Simulation summary

| compound | space group | case | method | remark | result | expt. |
|---|---|---|---|---|---|---|
| RbAlHf2S5O | Amm2 | - | DFT-PBE | - | mean nearest-neighbour distance of S 2.380 Å | - |
| CdSnAsP | Cc | - | DFT-r2SCAN | - | mh* (harmonic average over directions) 0.081 mₑ; Hill-averaged shear modulus GH 28.59 GPa; Hill-averaged Young's modulus 74.00 GPa; VRH Poisson's ratio 0.294; polycrystalline longitudinal sound velocity 4.340 km s⁻¹; transverse wave speed cT in a polycrystalline solid 2.344 km s⁻¹ | - |
| CdSnAs2 | R-3m | (11-20) surface, 7.9 Å thick film | RPBE | doubtful: it includes the strain energy of another functional's geometry | surface energy per unit area 0.3 J/m^2 | - |
| B2 CoFe | - | - | MACE-MPA-0 (machine-learned potential) | - | mean atomic volume 12 Å3/atom | volume 11.66 Å³/atom (diffraction) |
| HfNbO4 | Pc | - | PET-MAD-S 1.6 (machine-learned potential) | - | Hill-averaged shear modulus GH 94.87 GPa; Hill-averaged Young's modulus 249.3 GPa; maximum zone-centre phonon frequency ω_max of the modelled cell 687.9 cm-1; VRH Poisson's ratio 0.314; polycrystalline longitudinal sound velocity 6.496 km s⁻¹; transverse wave speed cT in a polycrystalline solid 3.385 km s⁻¹ | - |
| alpha-CsCl | - | (110) surface, 5.7 Å thick film | HSE06@PBE | - | computed band gap 5.6 eV | bulk CsCl (CsCl type, Pm-3m): band gap 8.3 eV (mostly low-temperature values) |
| Pt4Al2P3I3 | P3m1 | - | PET-OMAD-S (machine-learned potential) | - | Hill-averaged shear modulus GH 21.99 GPa; Hill-averaged Young's modulus 60.19 GPa; single-crystal elastic constant C11 128.5 GPa; single-crystal elastic constant C12 81.05 GPa; single-crystal elastic constant C13 50.62 GPa; single-crystal elastic constant C33 89.55 GPa | - |
| Bi2Sb2Se3Te3 | Cm | nanosheet, 1L nanosheet | DFT-PBEsol | - | computed band gap 0.7 eV | - |
| Li2TaSbO6 | R3 | Va_{Li}^× (site 1 of 2), 40-site supercell | DFT-r2SCAN | - | total spin magnetic moment of the cell 1 Bohr magnetons; largest local magnetic moment (spin contribution) 0.069 Bohr magnetons | - |
| CaZrCo4Si4 | C2/m | Va_{Co}^× (site 1 of 2), relative to the pure elements, supercell of 30 atoms | DFT-r2SCAN | doubtful: it includes the strain energy of another functional's geometry | formation energy E_f 1.8 eV | - |
| FeTi2S4 | C2/m | (001) surface, 5.0 Å thick film | PET-OMat-S (machine-learned potential) | - | surface energy per unit area 1.4 J/m^2 | - |
| NbW3S4Se4 | Cm | - | PBE+D3(BJ) | - | computed band gap 0.0 eV | - |